* ZrTi2AgN (P4/mmm), -1% uniaxial strain along [110]: r²SCAN cell parameter a 4.140 Å, unit-cell edge length c 4.459 Å, density 6.711 g/cc, avg. NN distance r_NN 2.269 Å, minimum first-shell distance around Ag 2.907 Å, d_max from Ag to its first coordination shell 3.042 Å
* tetragonal CuCd2GaS4 (I-4, #82): HSE06 cell parameter a 5.630 Å, unit-cell edge length c 11.10 Å, density 4.590 g/cc, avg. NN distance r_NN 2.364 Å
* tetragonal Zn2SnSiN4 (I-4, #82): PBEsol cell parameter a 4.576 Å, unit-cell edge length c 8.944 Å, density 5.914 g/cc, avg. NN distance r_NN 1.867 Å
* orthorhombic Y2ZrScP2 (Immm, #71), -0.8% (001) biaxial strain: r²SCAN cell parameter a 3.987 Å, b 4.011 Å, unit-cell edge length c 15.47 Å, density 5.045 g/cc, avg. NN distance r_NN 2.860 Å, minimum first-shell distance around Sc 2.828 Å
* tetragonal TlCuSe (P4/nmm, #129): r2SCAN+rVV10 cell parameter a 4.012 Å, unit-cell edge length c 8.317 Å, density 8.605 g/cc, avg. NN distance r_NN 2.722 Å; vs measured: a = 4.087, c = 8.195 Å (X-ray diffraction)
* AgInSe2 (R-3m), +1.5% biaxial strain in the (11-20) plane: r²SCAN cell parameter a 3.996 Å, unit-cell edge length c 20.20 Å, density 6.883 g/cc, avg. NN distance r_NN 2.795 Å, minimum first-shell distance around Se 2.765 Å, d_max from Se to its first coordination shell 2.899 Å; vs measured: AgInSe2 (α-NaFeO2 type, R-3m): a = 3.947, c = 19.884 Å (300 K, metastable high-pressure phase at 1 bar); unstrained AgInSe2 (chalcopyrite, I-42d): density 5.81 g/cm³ (X-ray)
* trigonal Ba3SrTa2O9 (P-3m1, #164), +2% (0001) biaxial strain: r²SCAN cell parameter a 6.081 Å, unit-cell edge length c 7.398 Å, density 7.048 g/cc, avg. NN distance r_NN 2.195 Å, minimum first-shell distance around Ba 2.952 Å, d_max from Ba to its first coordination shell 3.046 Å; vs measured: unstrained Ba3SrTa2O9 (P-3m1): a = 5.95, c = 7.47 Å (powder)
* GeSi3 (R-3), +1% uniaxial strain along [0001]: r²SCAN cell parameter a 9.489 Å, unit-cell edge length c 5.861 Å, density 3.420 g/cc, avg. NN distance r_NN 2.345 Å, minimum first-shell distance around Ge 2.432 Å, d_max from Ge to its first coordination shell 2.447 Å
* rhombohedral Na3HgF6 (R3, #146), at 8 gigapascals: r²SCAN cell parameter a 5.635 Å, unit-cell edge length c 13.51 Å, density 5.144 g/cc, avg. NN distance r_NN 2.134 Å, minimum first-shell distance around F 2.129 Å, d_max from F to its first coordination shell 2.275 Å
* rhombohedral ordered Sn0.4Ge0.3Si0.3 (R3m, #160): r²SCAN cell parameter a 4.213 Å, unit-cell edge length c 52.01 Å, density 4.842 g/cc, avg. NN distance r_NN 2.536 Å, Si–neighbour distance averaged over the 4 closest atoms 2.520 Å
* rhombohedral BTO, at 16 gigapascals: PBEsol cell parameter a 5.478 Å, unit-cell edge length c 6.709 Å, density 6.662 g/cc, avg. NN distance r_NN 2.097 Å, minimum first-shell distance around Ba 2.739 Å, d_max from Ba to its first coordination shell 2.739 Å; vs measured: BaTiO3 (R3m) at ambient pressure: a = 5.657, c = 6.957 Å (diffraction); BaTiO3 (phase II) at ambient pressure: density 6.02 g/cm³ (calculated density, as from X-ray cell)
* EuGe2-type barium disilicide, uniaxial strain ε = -2.4% along [11-20]: r²SCAN cell parameter a 4.056 Å, unit-cell edge length c 5.406 Å, density 4.241 g/cc, avg. NN distance r_NN 2.712 Å, minimum first-shell distance around Ba 3.306 Å, d_max from Ba to its first coordination shell 3.316 Å; vs measured: BaSi2 (high-pressure form, EuGe2 type, P-3m1): density 4.26 g/cm³; unstrained BaSi2 (P-3m1): a = 4.065, c = 5.347 Å (polycrystal, powder XRD)
* Rb2TeO3 (P321), -1.5% biaxial strain in the (0001) plane: HSE06 cell parameter a 6.467 Å, unit-cell edge length c 7.670 Å, density 4.143 g/cc, avg. NN distance r_NN 2.202 Å, minimum first-shell distance around Rb 2.834 Å, d_max from Rb to its first coordination shell 3.245 Å
* α-bismuth ferrite, -1% (0001) biaxial strain: HSE06 cell parameter a 5.522 Å, unit-cell edge length c 14.05 Å, density 8.402 g/cc, avg. NN distance r_NN 1.999 Å, d_max from O to its first coordination shell 2.516 Å, strain along the (0001) plane normal 0.489 %; vs measured: unstrained BiFeO3 (R3c): density 8.31 g/cm³ (polycrystal, pycnometer); unstrained BiFeO3 (R3c): a = 5.564, c = 13.835 Å (296 K, diffraction)
* tetragonal yttrium oxyfluoride (P4/nmm, #129): r²SCAN cell parameter a 3.399 Å, unit-cell edge length c 6.047 Å, density 5.891 g/cc, avg. NN distance r_NN 2.279 Å, O–neighbour distance averaged over the 5 closest atoms 2.423 Å; vs measured: YOF (rhombohedral, R-3m): density 5.23 g/cm³ (powder, X-ray density, X-ray diffraction)
* trigonal NbMoAl10 (P312, #149): r²SCAN cell parameter a 4.921 Å, unit-cell edge length c 8.903 Å, density 4.080 g/cc, avg. NN distance r_NN 2.752 Å
* tetragonal Ti4TaCo3 (P4/mmm, #123), uniaxial strain ε = -0.8% along [110]: r²SCAN cell parameter a 2.988 Å, unit-cell edge length c 12.53 Å, density 8.149 g/cc, avg. NN distance r_NN 2.583 Å, minimum first-shell distance around Ti 2.524 Å, d_max from Ti to its first coordination shell 2.988 Å
* cubic MgCuSn (F-43m, #216): PBEsol cell parameter a 6.156 Å, density 5.883 g/cc, avg. NN distance r_NN 2.665 Å, Sn–neighbour distance averaged over the 4 closest atoms 2.665 Å; vs measured: a = 6.224 Å (diffraction)
* orthorhombic BaMgGa3 (F222, #22): r²SCAN cell parameter a 6.424 Å, b 6.428 Å, unit-cell edge length c 11.47 Å, density 5.200 g/cc, avg. NN distance r_NN 2.846 Å, Ga–neighbour distance averaged over the 4 closest atoms 2.732 Å
* tetragonal ordered Sc0.75Al0.25N (I4/mmm, #139): HSE06 cell parameter a 4.429 Å, unit-cell edge length c 8.724 Å, density 4.229 g/cc, avg. NN distance r_NN 2.149 Å, minimum first-shell distance around Sc 2.181 Å, d_max from Sc to its first coordination shell 2.277 Å
* rocksalt hafnium nitride (Fm-3m, #225), -1% (111) biaxial strain: r²SCAN cell parameter a 4.508 Å, density 13.96 g/cc, avg. NN distance r_NN 2.254 Å, minimum first-shell distance around Hf 2.254 Å, d_max from Hf to its first coordination shell 2.254 Å, strain along the (111) plane normal 0.863 %; vs measured: unstrained HfN (Fm-3m): a = 4.525 Å; unstrained HfN (cubic, Fm-3m): density 13.84 g/cm³ (theoretical)
* B2 iron monosilicide: r²SCAN cell parameter a 2.726 Å, density 6.877 g/cc, avg. NN distance r_NN 2.361 Å, minimum first-shell distance around Fe 2.361 Å, d_max from Fe to its first coordination shell 2.361 Å; vs measured: FeSi (P213): density 6.1 g/cm³ (300 K); FeSi (Pm-3m): a = 2.77 Å (film, X-ray diffraction)
* monoclinic TiRu2RhAl2 (P2/m, #10): r²SCAN cell parameter a 4.272 Å, b 3.039 Å, unit-cell edge length c 6.656 Å, density 8.256 g/cc, avg. NN distance r_NN 2.589 Å, Ti–neighbour distance averaged over the 8 closest atoms 2.603 Å
* monoclinic Mg4TaNbN6 (Cm, #8), +1.6% (100) biaxial strain: r²SCAN cell parameter a 5.869 Å, b 10.29 Å, unit-cell edge length c 5.324 Å, density 4.702 g/cc, avg. NN distance r_NN 1.980 Å, minimum first-shell distance around Mg 2.082 Å